Task: estimate the r²SCAN result for tetragonal PtAu<sub>2</sub>Al<sub>6</sub> in I4/mcm.
Answer: least plasma energy over polarisations 6.67 eV and ratio of the second-greatest to the greatest of the three principal plasma energies 1

Q: What does r²SCAN+rVV10 give for the triclinic SmHgW<sub>2</sub>O<sub>8</sub>(110) surface in P-1?
A: The surface energy is 0.8 J/m².

Q: What does HSE give for tetragonal TlAl<sub>3</sub>As<sub>4</sub> in I-42m?
A: The calculated least direct gap is 1.64 eV.

Task: estimate the r²SCAN result for rhombohedral NaInS<sub>2</sub> in R-3m.
Answer: volume 21 Å³ per atom
Experiment gives it a volume of 20.76 Å³/atom (diffraction).

Q: What does r²SCAN+rVV10 give for InGeSiP in Pmn21 (remark: without LO-TO splitting)?
A: The highest zone-center phonon frequency is 459 cm⁻¹.

Q: What does r²SCAN+rVV10 give for rhombohedral LiZnTiWO<sub>6</sub> in R3?
A: The net magnetic moment is 0.1 μB per atom.

Q: What does r²SCAN give for the tetragonal Nb<sub>6</sub>IrSi(001) surface in P-4m2?
A: The work function is 3.7 eV.

Task: estimate the HSE result for cubic magnesium nitrate in Pa-3.
Answer: volume 12 Å³ per atom

Task: estimate the HSE06, with r²SCAN's spin-orbit correction and a shift set by hand result for ZnSn2O5 in Cmcm (wavelength: 355, thickness: 2000, diameter: 80, bias: 5, gap: HSE06, bands: semilocal, electron mobility: 20, permittivity: 40, shift: -0.38) (remark: with an input set by hand).
Answer: calculated band gap in the photodiode 2.44 eV

Task: estimate the r²SCAN result for TiW18O38 in P3.
Answer: shear modulus 136 GPa and Young's modulus 343 GPa

Task: estimate the r²SCAN result for trigonal Mo<sub>4</sub>N<sub>2</sub>H in P-3m1.
Answer: volume 10 Å³ per atom

Q: What does r²SCAN+U give for CrTaO4 in Pmc21 (remark: the magnetic order is undecided)?
A: The largest atomic moment is 2.45 μB, the magnetisation is 0.49 T and the lead of parallel spins over the best other order is 0.0 meV per magnetic atom.